Calculated properties

| Crystal | Symmetry | Case | Functional | Remark | Result | measured |
|---|---|---|---|---|---|---|
| Sn3Si5 | No. 156 | on the lattice of Ge3Si5 | GGA-PBE | - | D(E) averaged from about 0.2 eV below to about 0.2 eV above E_F 0.234 states/eV per atom | - |
| ZrVTe8 | No. 89 | +1% uniaxial strain along [110] | GGA-PBEsol | - | magnetic moment per atom 0.06 Bohr magnetons per atom | - |
| Pt2GeSi | No. 26 | +1% biaxial strain in the (001) plane | GGA-PBEsol | - | average volume per atom 15.7 Å³/atom | - |
| In2SeS | - | sheet | r2SCAN meta-GGA | doubtful | electron affinity χ 4.44 eV | - |
| Cu2TlSe2 | I4/mmm | -1.2% biaxial strain in the (100) plane | GGA-PBE | - | D(E) averaged from about 0.2 eV below to about 0.2 eV above E_F 0.497 states/eV per atom; E_strain 1.344 meV atom⁻¹; average in-plane stress (σ_xx + σ_yy)/2 (tensile > 0) -0.845 GPa | - |
| Cu4InGa3O8 | No. 164 | -1% biaxial strain in the (10-10) plane | GGA-PBEsol | - | CBM effective mass 0.55 m₀ | - |
| spinel MnIn2O4 | - | -0.75% biaxial strain in the (001) plane | GGA-PBE | - | magnetic moment per atom 0.00 Bohr magnetons per atom | - |
| Na2SeO3 | P321 | +2.25% biaxial strain in the (0001) plane | PET-OMat-S (machine-learned potential) | - | average volume per atom 15.5 Å³/atom | unstrained Na2SeO3 (P21/c): volume 14.03 Å³/atom (293 K, diffraction) |
| alpha-zirconium | - | +1% uniaxial strain along [0001], other dimensions held | EAM (force field) | - | E_strain 1.237 meV atom⁻¹; σ_uniaxial (tensile > 0) 1.704 GPa | - |
| PbO (plumbous oxide) | No. 225 | - | MACE-MPA-0 (machine-learned potential) | - | VRH shear modulus G 32.53 GPa; Hill Young's modulus E_H 87.44 GPa; c11 151.1 GPa; c12 64.71 GPa; c44 26.86 GPa; Poisson's ratio (Voigt–Reuss–Hill average) 0.344 | - |
| Be2Ir4GaAl | R-3m | +1.6% biaxial strain in the (0001) plane | GGA-PBEsol | - | D(E) averaged from about 0.2 eV below to about 0.2 eV above E_F 0.272 states/eV per atom; E_strain 8.199 meV atom⁻¹; average in-plane stress (σ_xx + σ_yy)/2 (tensile > 0) 6.767 GPa | - |
| GeSi7 | No. 215 | -0.75% biaxial strain in the (001) plane | GGA-PBE | - | E_strain 1.208 meV atom⁻¹; average in-plane stress (σ_xx + σ_yy)/2 (tensile > 0) -1.255 GPa | - |
| Na2Zn2CSe | No. 99 | - | PET-OMat-S (machine-learned potential) | - | c44 3.48 GPa; Poisson's ratio (Voigt–Reuss–Hill average) 0.360; longitudinal sound speed in the polycrystalline material 3.850 km s⁻¹; aggregate shear-wave velocity V_S 1.802 km s⁻¹; Debye temperature from elastic constants 229.2 K | - |
| cubic zirconium(III) nitride | - | -0.75% uniaxial strain along [001] | GGA-PBEsol | - | D(E) averaged from about 0.2 eV below to about 0.2 eV above E_F 0.324 states/eV per atom; average Fermi velocity 10.38 10⁵ m/s; E_strain 1.149 meV atom⁻¹; σ_uniaxial (tensile > 0) -4.129 GPa | - |
| CdZnS2 | No. 156 | -1.2% uniaxial strain along [0001] | PET-OMat-S (machine-learned potential) | - | average volume per atom 23.0 Å³/atom | - |
| NaAu2 | No. 227 | at 5 GPa | GGA-PBEsol | - | average volume per atom 19.1 Å³/atom | NaAu2 (Fd-3m) at ambient pressure: volume 20.16 Å³/atom (diffraction) |
| BiTaTe4 | No. 187 | -2.25% uniaxial strain along [11-20] | rev-vdW-DF2 | - | lattice constant c 14.76 Å; calculated density 8.402 g cm⁻³; average nearest-neighbor distance 2.971 Å; minimum first-shell distance around Bi 3.133 Å; longest center-to-vertex distance in the Bi coordination polyhedron 3.157 Å; average lateral strain 0.568 % | - |
| YScInN3 | Imm2 | -1.6% biaxial strain in the (001) plane | GGA-PBE | - | computed bandgap energy 1.05 eV | - |
| NbW2MoSe8 | Pmm2 | -1.5% biaxial strain in the (010) plane | r²SCAN+D3(BJ) | doubtful: the average over energy may be far from the value at the Fermi level itself, and can even change the other way | D(E) averaged from about 0.4 eV below to about 0.4 eV above E_F 0.242 states/eV per atom | - |
| GaAlTe2 | - | sheet, +0.8% biaxial strain in its plane | PBE0@PBE | - | computed E_g (direct) 3.594 eV | - |
| TaNbWC3 | No. 156 | -2.25% uniaxial strain along [0001] | WC | - | D(E) averaged from about 0.2 eV below to about 0.2 eV above E_F 0.385 states/eV per atom | - |
| Pb3S2Se | No. 164 | - | WC | - | computed E_g (direct) 0.300 eV | - |
| Ba2ZrTiO6 | No. 123 | +2% uniaxial strain along [001], other dimensions held | rigid-ion Morse (force field) | - | E_strain 4.844 meV atom⁻¹; σ_uniaxial (tensile > 0) 5.421 GPa | - |
| RbNa5S6 | No. 38 | - | GGA-PBEsol | - | hole effective mass (harmonic mean over directions) 1.281 m₀ | - |